First-principles data

Task: estimate the DFT-PBE result for a two-dimensional structure of Sn3TeSSe4 (remark: doubtful).
Answer: ionization energy 5.31 eV

Task: estimate the HSE06@PBE result for the (0001) surface of beta-Ge3N4 in P63/m (6.2 Å film).
Answer: ionization energy 7.04 eV

Task: estimate the r2SCAN+D3(BJ)-ATM result for a sheet of Sn3Se2S4 in P-1 (1 layer).
Answer: ionization energy 6.76 eV

Q: What does DFT-PBE give for a (010) slab of Si2N2O (disilicon dinitride oxide) in Cmc21, #36 (slab thickness = 8.3 Å)?
A: The ionization energy is 6.75 eV.

Q: What does RPBE+D3 give for the (100) surface of rutile SnO2 in P42/mnm (12.1 Å film)?
A: The ionization energy is 7.87 eV.
As measured, SnO2 (P42/mnm) has an ionisation energy of 7.9 eV (valence band maximum relative to vacuum).

Task: estimate the DFT-PBEsol result for a (010) slab of Ta2O5 (tantalum pentoxide) in Cmmm, #65 (slab thickness = 6.6 Å).
Answer: ionization energy 5.67 eV

Task: estimate the DFT (r2SCAN) result for a (010) slab of BeZn2S2Te in Imm2, #44 (slab thickness = 7.8 Å).
Answer: ionization energy 5.05 eV

Task: estimate the DFT-PBE result for a (110)-oriented film of BSb (boron antimonide) (thickness t ≈ 8 Å).
Answer: ionization energy 4.79 eV

Task: estimate the rev-vdW-DF2 result for a sheet of GeS in R3m (2 layers) (remark: doubtful).
Answer: ionization energy 6.45 eV
In experiments on GeS (orthorhombic (GeS-type, Pnma)), the ionisation energy is 5.7 eV (photoemission).

Q: What does DFT (LDA) give for a (001) slab of alpha-sodium metavanadate (slab thickness = 11.2 Å)?
A: The ionization energy is 7.18 eV.

Task: estimate the RPBE result for a (100) slab of LiBGeO4 in I-4, #82 (slab thickness = 4.6 Å).
Answer: ionization energy 6.75 eV

Task: estimate the DFT (r2SCAN) result for a two-dimensional structure of PbCdTe2 in R3m, #160 (layer count 3) (remark: doubtful).
Answer: ionization energy 5.04 eV

Q: What does DFT (LDA) give for a two-dimensional structure of α-germanium selenide in Pnma, #62 (layer count 2)?
A: The ionization energy is 4.80 eV.
Experimentally, GeSe (orthorhombic layered, Pnma) has an ionisation energy of 5.48 eV (XPS).

Task: estimate the DFT-PBEsol result for a (010) slab of β-NaFeO2-type zinc germanium nitride (slab thickness = 12.8 Å).
Answer: ionization energy 6.04 eV

Q: What does PBE+D3(BJ) give for a two-dimensional structure of LaYO2I2 in Imma, #74 (1 layer thick)?
A: The ionization energy is 6.34 eV.

Task: estimate the PBE+D3(BJ) result for a two-dimensional structure of rhombohedral antimony telluride in R-3m, #166 (layer count 3).
Answer: ionization energy 4.56 eV

Q: What does DFT (LDA) give for a two-dimensional structure of Sb2S3 (antimony trisulfide) in Pnma, #62 (layer count 2)?
A: The ionization energy is 5.38 eV.

Task: estimate the DFT-PBE result for a (11-20) slab of In2SbBi in R3m, #160 (slab thickness = 4.8 Å).
Answer: ionization energy 4.60 eV

Task: estimate the revTPSS result for the (010) surface of marcasite-type OsP2 in Pnnm (17.7 Å film).
Answer: ionization energy 5.49 eV

Q: What does HSE06@PBE give for a (010) slab of Pb2STe in C2/m, #12 (slab thickness = 4.4 Å)?
A: The ionization energy is 5.14 eV.

Q: What does PBE+D3(BJ) give for a two-dimensional structure of CaH4CdO4 in P2/m, #10 (layer count 3)?
A: The ionization energy is 4.55 eV.

Task: estimate the DFT-PBE result for the (0001) surface of Y2O3 in R-3c (15.2 Å film).
Answer: ionization energy 3.46 eV

Q: What does PBE+D3 give for a sheet of InTe in P63/mmc (1 layer)?
A: The ionization energy is 5.42 eV.

Task: estimate the RPBE result for a two-dimensional structure of 2H-lead iodide (layer count 4).
Answer: ionization energy 6.10 eV

Task: estimate the DFT-PBEsol result for a (001) slab of epsilon-bismuth oxide in Pccn, #56 (slab thickness = 11.2 Å).
Answer: ionization energy 5.61 eV

Q: What does HSE06@PBE give for a (0001) slab of quartz-type germanium dioxide (slab thickness = 7.7 Å)?
A: The ionization energy is 9.63 eV.

Task: estimate the DFT-PBEsol result for the (010) surface of Hg4S2SeTe in Cm (4.3 Å film).
Answer: ionization energy 5.34 eV

Q: What does WC give for the (110) surface of anatase TiO2 in I41/amd (4.0 Å film)?
A: The ionization energy is 6.02 eV.
Measurements on TiO2 (anatase, I41/amd) find an ionisation energy of 7.3 eV (valence band maximum relative to vacuum).

Task: estimate the DFT (LDA) result for a (11-20) slab of NaAgClBr in R3m, #160 (slab thickness = 6.1 Å).
Answer: ionization energy 5.40 eV

Task: estimate the rSCAN result for a two-dimensional structure of HfSSe in P3m1, #156 (layer count 3) (remark: doubtful).
Answer: ionization energy 6.01 eV

Task: estimate the DFT-PBEsol result for a (11-20) slab of cadmoselite (cadmium selenide) (slab thickness = 4.3 Å).
Answer: ionization energy 5.91 eV
Experimentally, CdSe (P63mc) has an ionisation energy of 6.6 eV (photoemission threshold).

Task: estimate the HSEsol result for a (001)-oriented film of FeS2 (iron disulfide) (thickness t ≈ 8 Å).
Answer: ionization energy 6.04 eV